HSE gives HfPtSe4 (P2/m) (+2.4% isotropic strain within the (100) plane) (remark: doubtful) a calculated direct band gap of 1.095 eV.

RPBE gives YF3 (Pm-3m) (started as R32) a structural energy difference relative to the Pm-3m form of -0.01 meV atom⁻¹.

PBEsol+D3(BJ) gives PbSnCl6 (R3) an average electron effective mass of 1.15 m_e.

MACE-MPA-0 (machine-learned potential) predicts that MnPdGe (P-62m) (remark: doubtful: it relaxed to a cell whose proportions differ from the given one's by over 8%) has an atomic volume of 15.2 Å3/atom. As measured, it has a volume of 15.17 Å³/atom (diffraction).

GFN1-xTB (tight binding) predicts that titanium dioxide-II (Pbcn) (+2% isotropic strain within the (100) plane) has a calculated energy gap of 1.98 eV. Measurements on TiO2 (Pbcn) find an optical gap of 3.18 eV (nanostructure, roughly, taken as an indirect gap, at an unstated temperature, by EELS and diffuse reflectance, on a nanocrystalline powder).

GGA-PBEsol gives VTi2ZrN4 (P2/m) (+2% isotropic strain within the (010) plane) an atomic volume of 10.1 Å3/atom.

r²SCAN+rVV10 predicts that silicon carbide (SiC) (P-6m2) (ε_[1-100] = +2%, uniaxial) has an a of 3.121 Å, a lattice parameter c of 6.815 Å, a mass density of 2.348 g/cm^3, a mean nearest-neighbour distance of 1.786 Å, a shortest C–neighbor distance in the first coordination shell of 1.786 Å and a distance from carbon to the furthest atom in its first coordination sphere of 1.799 Å. As measured, unstrained SiC (phase not stated) has a density of 3.21 g/cm³ (pore-free).

rigid-ion Morse (force field) gives ordered Sn0.5Ge0.5O2 (Cmmm) (sheared by +1.8% between the [001] and [010] axes) a lowest zone-center optical phonon frequency (negative if imaginary) of 164.2 1/cm.

GGA-PBEsol predicts that AuCuInBi (P3m1) (remark: doubtful) has a Fermi velocity averaged over the Fermi surface of 10.48 10⁵ m/s.

GGA-PBE predicts that titanium (Ti) (P6/mmm) (+3% (10-10) biaxial strain, out-of-plane dimension fixed) has a lowest zone-center optical phonon frequency (negative if imaginary) of 111.1 1/cm.

PBE+U gives elpasolite K2LiFeF6 (Fm-3m) an E_f of -3.00 eV per atom.

r²SCAN+rVV10 gives MnHg2S3 (I-4m2) a net magnetization of 0.00 μB/atom.